First-principles data

Within HSE06 hybrid DFT, LiNbO2 (space group P63/mmc) (+3% uniaxial strain along [1-100]) is found to have a lattice parameter along the a axis of 2.949 Å, a length of lattice vector c of 10.39 Å, a mass per unit volume of 5.706 g/cm³, a mean nearest-neighbour distance of 2.103 Å, a minimum first-shell coordination distance d_min of Nb of 2.119 Å and a distance from niobium to the furthest atom in its first coordination sphere of 2.155 Å. Measurements on unstrained LiNbO2 (P63/mmc) find a = 2.9, c = 10.46 Å (experimental value quoted from earlier work).

Within r2SCAN meta-GGA, InGa3N4 (space group R3m, #160) is found to have a lattice parameter along the a axis of 3.269 Å, a length of lattice vector c of 32.28 Å, a mass per unit volume of 6.336 g/cm³, a mean nearest-neighbour distance of 1.963 Å, a minimum first-shell coordination distance d_min of In of 2.086 Å and a distance from indium to the furthest atom in its first coordination sphere of 2.173 Å.

Within r2SCAN meta-GGA, Bi2RuAlO6 (space group R-3, #148) (+1% equibiaxial strain in (0001)) is found to have a lattice parameter along the a axis of 5.668 Å, a length of lattice vector c of 12.76 Å, a mass per unit volume of 9.011 g/cm³, a mean nearest-neighbour distance of 2.031 Å, a minimum first-shell coordination distance d_min of Bi of 2.386 Å and a distance from bismuth to the furthest atom in its first coordination sphere of 2.419 Å.

Nb11W (space group Immm) was studied in r2SCAN meta-GGA, where its lattice parameter along the a axis equals 4.643 Å, its unit-cell parameter b equals 9.302 Å, its length of lattice vector c equals 9.898 Å, its mass per unit volume equals 9.368 g/cm³, its mean nearest-neighbour distance equals 2.821 Å and its minimum first-shell coordination distance d_min of W equals 2.805 Å.

ZrVO4 (space group P2/c, #13) (FM state) was studied in r2SCAN meta-GGA, where its lattice parameter along the a axis equals 4.867 Å, its unit-cell parameter b equals 5.156 Å, its length of lattice vector c equals 5.024 Å, its mass per unit volume equals 5.474 g/cm³, its mean nearest-neighbour distance equals 1.897 Å and its conventional-cell β equals 97.16 deg.

Ta2NbMo3 (space group P4/mmm) was studied in r2SCAN meta-GGA, where its lattice parameter along the a axis equals 3.216 Å, its length of lattice vector c equals 9.674 Å, its mass per unit volume equals 12.32 g/cm³ and its mean nearest-neighbour distance equals 2.786 Å.

Within GGA-PBEsol, double perovskite barium yttrium niobate (+0.5% axial strain in the [111] direction) is found to have a lattice parameter along the a axis of 8.412 Å, a mass per unit volume of 6.166 g/cm³, a mean nearest-neighbour distance of 2.207 Å, a minimum first-shell coordination distance d_min of O of 1.988 Å, a distance from oxygen to the furthest atom in its first coordination sphere of 2.217 Å and an avg. transverse strain εT of -0.153 %. As measured, unstrained Ba2YNbO6 (Fm-3m) has a = 8.436 Å and a density of 6.11 g/cm³.

Within r2SCAN meta-GGA, CuNiSbS3 (space group P2_12_12_1, #19) is found to have a lattice parameter along the a axis of 4.898 Å, a unit-cell parameter b of 7.436 Å, a length of lattice vector c of 12.33 Å, a mass per unit volume of 5.033 g/cm³, a mean nearest-neighbour distance of 2.276 Å and a minimum first-shell coordination distance d_min of Cu of 2.263 Å. Measurements on it find a = 4.9, b = 7.422, c = 12.508 Å (X-ray diffraction, on the paper's own axes) and a density of 4.966 g/cm³ (lapieite, calculated from X-ray cell).

Al6BAs7 (space group R3m, #160) (+2.25% equibiaxial strain in (0001)) was studied in HSE06 hybrid DFT, where its lattice parameter along the a axis equals 4.018 Å, its length of lattice vector c equals 67.09 Å, its mass per unit volume equals 3.702 g/cm³, its mean nearest-neighbour distance equals 2.397 Å, its minimum first-shell coordination distance d_min of Al equals 2.454 Å and its distance from aluminum to the furthest atom in its first coordination sphere equals 2.463 Å.

Within r2SCAN meta-GGA, InSb (space group Cmcm) (+1% biaxial strain in the (100) plane) is found to have a lattice parameter along the a axis of 6.050 Å, a unit-cell parameter b of 6.228 Å, a length of lattice vector c of 18.61 Å, a mass per unit volume of 6.724 g/cm³, a mean nearest-neighbour distance of 2.972 Å and a minimum first-shell coordination distance d_min of In of 3.025 Å. Experimentally, unstrained InSb (F-43m) has a density of 5.77 g/cm³ (300 K).

Within GGA-PBEsol, FeCo2Pt3 (space group Cm, #8) is found to have a lattice parameter along the a axis of 4.654 Å, a unit-cell parameter b of 2.679 Å, a length of lattice vector c of 12.74 Å, a mass per unit volume of 15.87 g/cm³, a mean nearest-neighbour distance of 2.507 Å and a conventional-cell β of 90.50 deg.

Within r2SCAN meta-GGA, Y2ZrIr3 (space group P4/mmm) (+2% biaxial strain in the (001) plane) is found to have a lattice parameter along the a axis of 3.348 Å, a length of lattice vector c of 10.55 Å, a mass per unit volume of 11.87 g/cm³, a mean nearest-neighbour distance of 2.892 Å, a minimum first-shell coordination distance d_min of Zr of 2.826 Å and a distance from zirconium to the furthest atom in its first coordination sphere of 2.826 Å.

Within r2SCAN meta-GGA, Sn3S (space group Pmm2) (+3% biaxial strain in the (001) plane) is found to have a lattice parameter along the a axis of 4.367 Å, a unit-cell parameter b of 6.040 Å, a length of lattice vector c of 4.257 Å, a mass per unit volume of 5.741 g/cm³, a mean nearest-neighbour distance of 2.842 Å and a minimum first-shell coordination distance d_min of Sn of 2.687 Å.

half-Heusler ScNiSb (space group F-43m) was studied in GGA-PBEsol, where its lattice parameter along the a axis equals 6.036 Å, its mass per unit volume equals 6.807 g/cm³ and its mean nearest-neighbour distance equals 2.614 Å. In experiments on it, a = 6.076 Å (half-Heusler, MgAgAs type, 300 K, powder X-ray diffraction).

Ba2TaO4 (space group I4/mmm) (-0.8% uniaxial strain along [001]) was studied in r2SCAN meta-GGA, where its lattice parameter along the a axis equals 4.104 Å, its length of lattice vector c equals 13.27 Å, its mass per unit volume equals 7.722 g/cm³, its mean nearest-neighbour distance equals 2.208 Å, its minimum first-shell coordination distance d_min of Ta equals 2.014 Å and its distance from tantalum to the furthest atom in its first coordination sphere equals 2.052 Å.

Within GGA-PBEsol, purple plague (gold dialuminide) (space group Fm-3m, #225) is found to have a lattice parameter along the a axis of 6.000 Å, a mass per unit volume of 7.715 g/cm³ and a mean nearest-neighbour distance of 2.598 Å. Experiment gives AuAl2 (Fm-3m) a = 6 Å (face-centred cubic) and a density of 7.5 g/cm³ (C1).